With GGA-PBEsol, we obtain for SbI [P63/mmc] a mean atomic volume of 29.5 Å³ per atom.

Calculations on stishovite (SiO2) [P42/mnm] with PET-OMAD-S (machine-learned potential) yield a mean atomic volume of 7.9 Å³ per atom. In experiments on it, the volume is 7.77 Å³/atom (300 K, diffraction).

Calculations on Nb$_{4}$Si$_{2}$CN [P$\bar{3}$m1] with GGA-PBE yield a mean atomic volume of 13.9 Å³ per atom.

With GGA-PBE, we obtain for GaAlP2 [P3m1] (+2% uniaxial strain along [0001]) a mean atomic volume of 21.2 Å³ per atom.

With r²SCAN, we obtain for O3-NaCoO$_{2}$ [R$\bar{3}$m] (+0.5% isotropic strain within the (0001) plane) a mean atomic volume of 9.3 Å³ per atom.

Calculations on CaZn2Sb2 [P-3m1] (-1% biaxial strain in the (0001) plane) with r²SCAN yield a mean atomic volume of 25.1 Å³ per atom. As measured, unstrained CaZn2Sb2 (P-3m1) has a volume of 25.50 Å³/atom (diffraction).

With Stillinger-Weber (force field), we obtain for zinc-blende ZnSe [F-43m] (-1% uniaxial strain along [001]) a mean atomic volume of 22.7 Å³ per atom. Experimentally, unstrained ZnSe (F-43m) has a volume of 22.76 Å³/atom (diffraction).

With PBE+D3, we obtain for rock-salt SrO [Fm$\bar{3}$m] a mean atomic volume of 17.2 Å³ per atom. Experiment gives SrO (Fm-3m) a volume of 14.99 Å³/atom (diffraction).

With GGA-PBEsol, we obtain for InCu$_{2}$Sb [P$\bar{6}$m2] a mean atomic volume of 18.3 Å³ per atom.

Calculations on HfNi$_{2}$Ga [Fm$\bar{3}$m] with LDA yield a mean atomic volume of 13.1 Å³ per atom. In experiments on HfNi2Ga (Fm-3m), the volume is 13.81 Å³/atom (diffraction).

Calculations on CsCl-type YTl with r²SCAN yield a mean atomic volume of 26.9 Å³ per atom. Experiment gives it a volume of 26.39 Å³/atom (diffraction).

With GGA-PBE, we obtain for antifluorite Na2S [Fm-3m] a mean atomic volume of 23.9 Å³ per atom. When it is measured, the volume is 23.39 Å³/atom (diffraction).

With GGA-PBEsol, we obtain for BAlN$_{2}$ [P3m1] a mean atomic volume of 8.2 Å³ per atom.

With PW91, we obtain for zinc-blende InP [F$\bar{4}$3m] (+1% isotropic strain within the (111) plane) a mean atomic volume of 26.7 Å³ per atom. Experimentally, unstrained InP (F-43m) has a volume of 25.03 Å³/atom (diffraction).

Calculations on rock-salt HfN [Fm-3m] with r²SCAN yield a mean atomic volume of 11.5 Å³ per atom. Experiment gives HfN (Fm-3m) a volume of 11.53 Å³/atom (diffraction).

With GGA-PBEsol, we obtain for FeSb [P63/mmc] (remark: not the ground state) a mean atomic volume of 16.7 Å³ per atom.

With GGA-PBE, we obtain for breithauptite (NiSb) [P63/mmc] a mean atomic volume of 17.7 Å³ per atom. In the lab, NiSb (P63/mmc) shows a volume of 17.28 Å³/atom (diffraction).

With RPBE, we obtain for B3 AlP (+2% isotropic strain within the (001) plane) a mean atomic volume of 21.8 Å³ per atom.

With PET-OMAD-S (machine-learned potential), we obtain for PdTe2 [P-3m1] a mean atomic volume of 23.8 Å³ per atom. In experiments on it, the volume is 23.90 Å³/atom (113 K, diffraction).

Calculations on rock-salt SrTe [Fm$\bar{3}$m] with GGA-PBE yield a mean atomic volume of 38.0 Å³ per atom.

With GGA-PBEsol, we obtain for double perovskite Cs$_{2}$NaBiCl$_{6}$ a mean atomic volume of 31.5 Å³ per atom. Measurements on it find a volume of 31.87 Å³/atom (298 K, diffraction).

With optB88-vdW, we obtain for tetragonal PbTiO$_{3}$ (+1.6% isotropic strain within the (001) plane) a mean atomic volume of 12.9 Å³ per atom. Measurements on unstrained PbTiO3 (P4mm) find a volume of 12.63 Å³/atom (diffraction).

Calculations on HfNbN$_{2}$ [P$\bar{6}$m2] with r²SCAN yield a mean atomic volume of 11.1 Å³ per atom.

Calculations on rock-salt ZnO [Fm-3m] with PBE+D3 yield a mean atomic volume of 9.9 Å³ per atom. As measured, ZnO (P63mc) has a volume of 11.90 Å³/atom (293 K, diffraction).

Calculations on alpha-Ti [P63/mmc] with PET-OMat-S (machine-learned potential) yield a mean atomic volume of 17.3 Å³ per atom. In experiments on it, the volume is 17.64 Å³/atom (diffraction).

With LDA, we obtain for 2H graphite (C) a mean atomic volume of 8.5 Å³ per atom. Measurements on it find a volume of 8.82 Å³/atom (diffraction).

With PET-OMAD-S (machine-learned potential), we obtain for BeZnS$_{2}$ [R3m] a mean atomic volume of 16.7 Å³ per atom.

Calculations on BaAlSiH [P3m1] with LDA yield a mean atomic volume of 19.8 Å³ per atom.

Calculations on full-Heusler LuPd$_{2}$Sn with LDA yield a mean atomic volume of 17.6 Å³ per atom. Experimentally, LuPd2Sn (Fm-3m) has a volume of 18.34 Å³/atom (diffraction).

With BLYP, we obtain for zinc-blende Si$_{0.5}$Ge$_{0.5}$ (+1% isotropic strain within the (001) plane) a mean atomic volume of 23.4 Å³ per atom.

With r²SCAN, we obtain for GeO2 [Cc] a mean atomic volume of 16.2 Å³ per atom. When GeO2 (P42/mnm) is measured, the volume is 9.22 Å³/atom (diffraction).

With r²SCAN, we obtain for Li$_{2}$CN$_{2}$ [I4/mmm] (uniaxial [001] strain of +2%) a mean atomic volume of 11.6 Å³ per atom. In experiments on unstrained Li2CN2 (I4/mmm), the volume is 11.78 Å³/atom (diffraction).